First-principles data

trigonal Pt2Pd3Ge2Sn3 (P3m1) was studied in PET-OMat-S (machine-learned potential), where its formation energy equals -0.21 eV/atom.
Within PBE+D3(BJ), monoclinic Sn3PtTe8 (C2/m) is found to have a density of 7.635 g/cm³, a mean distance to the nearest neighbour of 2.898 Å, a lattice constant a of 23.25 Å, a lattice constant b of 4.215 Å, a lattice constant c of 7.320 Å and a β of the conventional cell of 107.6 °.
Within DFT-PBE, Li6O2ClBr (P4/mmm) is found to have a lowest optical phonon at the zone centre (negative if imaginary) of 106.4 cm⁻¹, a mean electronic relative permittivity of 3.382, a long-wavelength refractive index (mean over directions) of 1.839 and a birefringence (extraordinary less ordinary index) of -0.005.
monoclinic TiTa2Nb3N6 (Cm) was studied in DFT-PBEsol, where its density of states within about 0.4 eV of the Fermi level equals 0.354 states/eV per atom.
rhombohedral ordered In0.75Al0.25N (R-3m) was studied in DFT-PBEsol, where its bulk modulus equals 195 GPa.
Within MACE-MPA-0 (machine-learned potential), a 2D sheet of WSeTe (remark: without LO-TO splitting) is found to have a highest zone-center phonon frequency of 262 cm-1.
In the lab, NaTa3O8 (Ibam) shows a volume of 11.05 Å³/atom (diffraction). Within SevenNet-0+D3(BJ) (machine-learned potential), NaTa3O8 (Pmmn) is found to have a volume of 14.3 Å³/atom.
CuAl2-type Mo2B (-1% (001) biaxial strain) was studied in DFT-r2SCAN, where its density of states within about 0.2 eV of the Fermi level equals 0.633 states/eV per atom, its energy relative to the unstrained cell equals 4.169 meV/atom and its mean in-plane stress, positive in tension equals -5.247 GPa.
tetragonal CuBO2 (I-42d) was studied in MACE-MPA-0 (machine-learned potential), where its formation energy equals -1.48 eV/atom.
Within MACE-MPA-0 (machine-learned potential), cubic Ag2CoSn (F-43m) is found to have a lowest optical phonon at the zone centre (negative if imaginary) of 107.2 cm⁻¹.
When CrN (Fm-3m) is measured, the ordered moment is 2.4 μB (for Cr, in the orthorhombic phase below the Néel point, by neutron diffraction). rock-salt CrN (Fm-3m) was studied in DFT-PBE (remark: not the ground state), where its density of states within about 0.2 eV of the Fermi level equals 1.126 states/eV per atom, its spin polarisation near the Fermi level equals 70.77 % and its largest spin moment on one atom equals 2.442 μB.
monoclinic HfTaVC3 (C2/c) was studied in optB88-vdW, where its computed band gap equals 0.00 eV.